First-principles data

Hg2BiBr [#166], at 2 GPa
functional: DFT-LDA
density of states within about 0.2 eV of the Fermi level: 0.427 states/eV per atom
mean Fermi velocity: 7.051 10⁵ m/s

Pt2Ge [#194]
functional: revTPSS
density of states within about 0.2 eV of the Fermi level: 0.506 states/eV per atom

Co3Ag3Sn2 [Pmm2]
functional: GGA-PBE
density of states within about 0.2 eV of the Fermi level: 1.036 states/eV per atom
spin polarisation near the Fermi level: -60.80 %
largest spin moment on one atom: 1.414 μB

PdNiSi2 [#4], -2.25% uniaxial strain along [001]
functional: DFT-LDA
density of states within about 0.2 eV of the Fermi level: 0.320 states/eV per atom

Li2AgSn [#216], at 10 GPa
functional: TPSS
density of states within about 0.2 eV of the Fermi level: 0.228 states/eV per atom
mean Fermi velocity: 11.07 10⁵ m/s

Ag6InSn [#123], +3% biaxial strain in the (001) plane, other dimensions held
functional: GGA-PBEsol
remark: doubtful
density of states within about 0.2 eV of the Fermi level: 0.346 states/eV per atom

hexagonal WC [#187], at 12 GPa
functional: GGA-PBE
density of states within about 0.2 eV of the Fermi level: 0.141 states/eV per atom
Drude plasma energy (mean over directions): 3.262 eV
Drude plasma energy (in the basal plane): 3.286 eV
Drude plasma energy (along c): 3.213 eV
resistivity times mean free path, ρλ (mean over directions): 25.45 10⁻¹⁶ Ω m²
resistivity times mean free path, ρλ (in the basal plane): 24.20 10⁻¹⁶ Ω m²

GaInNAs [R3m]
functional: rVV10
density of states within about 0.2 eV of the Fermi level: 0.242 states/eV per atom
mean Fermi velocity: 8.442 10⁵ m/s

L12 Pd3Fe [#221]
functional: revPBE
remark: doubtful
density of states within about 0.2 eV of the Fermi level: 0.815 states/eV per atom

LiCu3 [#139]
functional: r²SCAN
density of states within about 0.2 eV of the Fermi level: 0.287 states/eV per atom
mean Fermi velocity: 9.305 10⁵ m/s

ZrTi3CrN5 [#107]
functional: r²SCAN
density of states within about 0.2 eV of the Fermi level: 0.370 states/eV per atom
spin polarisation near the Fermi level: -6.34 %
largest spin moment on one atom: 2.346 μB

SnSiC2 [#160]
functional: PBE+D3
density of states within about 0.2 eV of the Fermi level: 0.072 states/eV per atom
shear modulus (Hill average): 94.66 GPa
Young's modulus (Hill average): 229.4 GPa
elastic constant C11: 287.6 GPa
elastic constant C12: 55.85 GPa
elastic constant C13: 38.71 GPa

ZrHfSiGe [Pmm2]
functional: revTPSS
density of states within about 0.2 eV of the Fermi level: 0.384 states/eV per atom

zinc-blende TaC
functional: PBE+rVV10L
density of states within about 0.2 eV of the Fermi level: 0.359 states/eV per atom
mean Fermi velocity: 6.942 10⁵ m/s

Fe3CoPtNi [P3m1], -2.25% biaxial strain in the (0001) plane, other dimensions held
functional: GGA-PBEsol
density of states within about 0.2 eV of the Fermi level: 1.103 states/eV per atom
spin polarisation near the Fermi level: 16.16 %
largest spin moment on one atom: 2.409 μB

TaWS2Se2, two-dimensional crystal, +1.6% uniaxial strain in its plane, at right angles to a shortest lattice vector, other dimensions held
functional: PBE+SOC
density of states within about 0.2 eV of the Fermi level: 0.445 states/eV per atom

1T-TaS2 [#164]
functional: PBE+D3(BJ)
density of states within about 0.2 eV of the Fermi level: 0.465 states/eV per atom
mean Fermi velocity: 5.598 10⁵ m/s
Drude plasma energy (mean over directions): 4.845 eV
Drude plasma energy (in the basal plane): 5.661 eV
Drude plasma energy (along c): 2.520 eV
resistivity times mean free path, ρλ (mean over directions): 12.69 10⁻¹⁶ Ω m²
measured: TaS2 (P63/mmc): plasma energy = 2.98 eV (roughly, in the basal plane, from the integrated optical conductivity, on a single crystal), plasma energy = 2.98 eV (single crystal, in the basal plane, in-plane reflectivity)

hcp Tm
functional: GGA-PBE
density of states within about 0.2 eV of the Fermi level: 11.10 states/eV per atom
mean Fermi velocity: 0.343 10⁵ m/s
spin polarisation near the Fermi level: -91.19 %
largest spin moment on one atom: 1.211 μB
measured: ordered moment = 7 μB (hexagonal, for Tm, neutron diffraction)

TiS2 [#164]
functional: PBE+D3(BJ)
density of states within about 0.2 eV of the Fermi level: 0.176 states/eV per atom
mean Fermi velocity: 3.339 10⁵ m/s
resistivity times mean free path, ρλ (mean over directions): 65.72 10⁻¹⁶ Ω m²
resistivity times mean free path, ρλ (in the basal plane): 65.40 10⁻¹⁶ Ω m²
resistivity times mean free path, ρλ (along c): 66.39 10⁻¹⁶ Ω m²

fluorite-type PtGa2 [Fm-3m]
functional: LAK
density of states within about 0.2 eV of the Fermi level: 0.360 states/eV per atom
mean Fermi velocity: 11.23 10⁵ m/s

Ru4Pt [#164], -3% biaxial strain in the (0001) plane, other dimensions held
functional: GGA-PBE
density of states within about 0.2 eV of the Fermi level: 0.870 states/eV per atom
energy relative to the unstrained cell: 63.16 meV/atom
mean in-plane stress, positive in tension: -25.81 GPa

NaCd4As3 [R-3m]
functional: rVV10
density of states within about 0.2 eV of the Fermi level: 0.042 states/eV per atom

ZrSbS2 [Pmm2]
functional: GGA-PBEsol
density of states within about 0.2 eV of the Fermi level: 0.569 states/eV per atom
mean Fermi velocity: 3.846 10⁵ m/s

L10 FePd [#123]
functional: GGA-PBE
density of states within about 0.2 eV of the Fermi level: 0.681 states/eV per atom
spin polarisation near the Fermi level: -59.05 %
largest spin moment on one atom: 2.986 μB
energy relative to the CuPt type structure: -74.40 meV/atom
measured: ordered moment = 3.01 μB (for Fe, extrapolated from room temperature to 0 K, by neutron diffraction)

dyscrasite (Ag3Sb) [#25], +2% uniaxial strain along [001]
functional: r²SCAN
density of states within about 0.2 eV of the Fermi level: 0.277 states/eV per atom
mean Fermi velocity: 9.359 10⁵ m/s
uniaxial stress, positive in tension: 0.776 GPa

Ag2CuSn [#225]
functional: GGA-PBEsol
density of states within about 0.2 eV of the Fermi level: 0.216 states/eV per atom
mean Fermi velocity: 11.90 10⁵ m/s
elastic constant C11: 95.76 GPa
elastic constant C12: 107.6 GPa
elastic constant C44: 42.79 GPa

ZrTiC2 [#10]
functional: optB86b-vdW
density of states within about 0.2 eV of the Fermi level: 0.274 states/eV per atom
mean Fermi velocity: 4.642 10⁵ m/s

Ta2Nb3N5 [#166]
functional: GGA-PBE
density of states within about 0.2 eV of the Fermi level: 0.417 states/eV per atom

MgSnAs2 [P3m1]
functional: SCAN
density of states within about 0.2 eV of the Fermi level: 0.070 states/eV per atom

isoferroplatinum (FePt3)
functional: r²SCAN
remark: not the ground state
density of states within about 0.2 eV of the Fermi level: 0.740 states/eV per atom
mean Fermi velocity: 4.266 10⁵ m/s
spin polarisation near the Fermi level: -23.72 %
largest spin moment on one atom: 3.512 μB
measured: ordered moment = 3.3 μB (for Fe, neutron diffraction)

Pd [Fm-3m]
functional: r²SCAN
density of states within about 0.2 eV of the Fermi level: 2.067 states/eV per atom
mean Fermi velocity: 2.874 10⁵ m/s

InSn3 [Fm-3m]
functional: r²SCAN+rVV10
density of states within about 0.2 eV of the Fermi level: 0.572 states/eV per atom